Calculated properties

According to PBEsol, tetragonal AgAlSe₂ (P4̄m2) ((001) biaxial strain, ε = +3%) has a volume of 25 Å³ per atom. In experiments on unstrained AgAlSe2 (I-42d), the volume is 23.83 Å³/atom (diffraction).